Simulation summary

Crystal	Space group	System	measured	Functional	Remark	Atomic volume [Å^3/atom]
V2Ru3Zn	P4/mmm	-1.6% uniaxial strain along [001]	-	PBEsol	-	13.1
rhombohedral B2Nb	No. 166	-	-	r²SCAN	-	10.6
FeB-type SiTi	No. 62	biaxial ε∥ = -0.5%, (001) plane	-	MACE-MPA-0 (machine-learned potential)	-	14.6
BaTaNO2	P4mm	-	-	SevenNet-0 (machine-learned potential)	-	14.4
orthorhombic Ag4Cd2GaIn	No. 65	-	-	r²SCAN	-	18.7
hexagonal Li7Sb	No. 187	-	-	HSE06	-	18.7
hexagonal Ag5Sr	No. 191	biaxial ε∥ = -1.5%, (11-20) plane	unstrained Ag5Sr (P6/mmm): volume = 21.29 Å³/atom (diffraction)	CHGNet 0.3.0 (machine-learned potential)	-	22.2
orthorhombic CsKS2	No. 44	-	-	HSE06	-	39.2
triclinic Cd3Hg2MgSe2Te4	No. 1	-	-	PET-OMat-S (machine-learned potential)	-	33.8
TiZrGe	P4/nmm	-	-	PBEsol	-	17.9
zinc blende CdTe	-	+1% strain applied along the [001] axis	unstrained CdTe (F-43m): volume = 34.01 Å³/atom (diffraction)	Stillinger-Weber (force field)	-	34.6
tetragonal InV2	No. 139	-	-	r²SCAN	-	15.9
MgZn2SbAs	C2/m	-	-	SevenNet-0 (machine-learned potential)	-	22.1
rhombohedral Se3SiSn	No. 148	-	-	AM05	-	24.7
cubic AgCuGaSc	No. 216	-	-	SevenNet-l3i5 (machine-learned potential)	-	16.4
orthorhombic Al2NP	No. 31	P = 6 GPa	-	MS2	-	13.9
tetragonal AuIrV4	No. 123	-	-	TM	doubtful: the cell isn't fully relaxed	14.1
PdAl4Si	P4/mmm	-	-	SCAN+rVV10	-	17.1
CrCoPt2	P4/mmm	-	volume = 13.66 Å³/atom (diffraction)	HISS	doubtful: the cell isn't fully relaxed	14.4
tetragonal CSi2W2Y	No. 123	-	-	SevenNet-l3i5 (machine-learned potential)	-	15.7
HfSn3S3Se5	P3m1	+1% uniaxial strain along [11-20]	-	SevenNet-0+D3(BJ) (machine-learned potential)	-	23.9
HfSn2S4Se2	P-3m1	-	-	BEEF-vdW	-	26.4
SrCuAg	P-6m2	-	-	optB88-vdW	-	24.8
hexagonal AsAuMg	No. 186	-	-	PBEsol	-	19.1